First-principles data

In3GaSb4 (space group P-43m) by HSEsol (remark: without LO-TO splitting) → top zone-centre optical mode 204 cm^-1
Ca3Al2O6 (space group P2_1) by r2SCANh (remark: without LO-TO splitting) → top zone-centre optical mode 886 cm^-1
NaGaVO4 (space group P2/c) by r2SCAN+U (remark: without LO-TO splitting) → top zone-centre optical mode 711 cm^-1
LiGaSn2Se6 (space group Cc) by HSEsol (remark: without LO-TO splitting) → top zone-centre optical mode 280 cm^-1
BaZnO2 (space group P3121) by r2SCAN+rVV10 (remark: without LO-TO splitting) → top zone-centre optical mode 639 cm^-1
MgAlO(BO3) (space group Pnma) by r2SCAN (remark: without LO-TO splitting) → top zone-centre optical mode 1499 cm^-1
Ag2Zn2Mo3O12 (space group P1) by HSE06 (remark: without LO-TO splitting) → top zone-centre optical mode 972 cm^-1
Na3LaO3 (space group Pm-3m) by r2SCANh (remark: without LO-TO splitting) → top zone-centre optical mode 366 cm^-1
ZnAl2O4 spinel by HSE06 (remark: without LO-TO splitting) → top zone-centre optical mode 785 cm^-1 [experiment: highest zone-centre phonon 758 cm⁻¹ (single crystal, Raman)]